Calculated properties

Formula; Symmetry; Case; measured; Theory; Remark; Theoretical minimum direct band gap [eV]
In5GaAl2N8; Cm, no. 8; -3.6% biaxial strain in the (001) plane; -; HSE06@PBE; -; 1.590
BiTeI; P21/c, no. 14; -; BiTeI (P-3m1): band gap = 0.38 eV; PBE+D4; -; 1.090
PbSe; Cmcm, no. 63; -; PbSe (rocksalt, Fm-3m): smallest direct gap = 0.29 eV (300 K, direct); r²SCAN+rVV10+SOC; -; 0.855
Si2CO6; C2, no. 5; +2.4% uniaxial strain along [010]; -; GW (G0W0@PBE); -; 9.444
Ta2O5; Pmm2, no. 25; -0.8% uniaxial strain along [010]; unstrained Ta2O5 (Amm2): band gap = 4.0 eV (powder, diffuse reflectance); PBE; -; 2.667
zinc blende CdSe; -; +2% biaxial strain in the (001) plane, other dimensions held; unstrained CdSe (sphalerite, F-43m): band gap = 1.7 eV (300 K, direct); PBEsol0; -; 1.709
β-PbF2; -; -; band gap = 5.0 eV (cubic); rSCAN; -; 4.972
Cd8SSeTe6; Pmm2, no. 25; -1% biaxial strain in the (100) plane; -; HSE06@PBE; -; 1.228
AlB3N4; Imm2, no. 44; -; -; r²SCAN+D3(BJ); -; 3.358
cubic perovskite AgMgF3; -; -; -; TASK; -; 4.610
PbSb2O6-type SrSb2O6; P-31m; -; -; RPBE; -; 2.651
CaZnO2; P-4m2, no. 115; -0.75% biaxial strain in the (001) plane; -; PBE0@PBE; -; 4.299
InGa2AlSb4; Pmm2, no. 25; -; -; PBEsol+D3(BJ); doubtful: the gap is so narrow that the bands may be crossed or inverted; 0.106
Sc4O3S3; P2/m, no. 10; at 4 GPa; -; HSE06; -; 0.882
GaBN2; P-6m2; -; -; r²SCAN+rVV10; -; 2.580
Mg3As2; Pn-3m, no. 224; -; Mg3As2 (cubic, Ia-3): band gap = 2.6 eV; PBEsol; -; 0.715
Pb4SnSe5; I4/mmm, no. 139; +2.4% biaxial strain in the (001) plane; -; LAK; -; 0.562
AuBr; -; 2D form; -; PBEsol+SOC; -; 0.424
CuP2SbSe6; C2, no. 5; -; -; PBEsol+D3; -; 0.931
cubic perovskite KNbO3; -; -2% biaxial strain in the (001) plane; -; r2SCAN; -; 2.669
ZnIn2HfO6; R-3; -; -; PBE; -; 2.248
K3NaLi4S4; P-43m, no. 215; -; -; HSE06; -; 3.685
SnSi2O6; C222, no. 21; -; -; optB88-vdW; -; 3.284
B-Nb2O5; -; +1.6% uniaxial strain along [010], other dimensions held; unstrained Nb2O5 (orthorhombic T-phase, Pbam): band gap = 3.42 eV (powder, UV-vis spectroscopy); r2SCAN; -; 3.157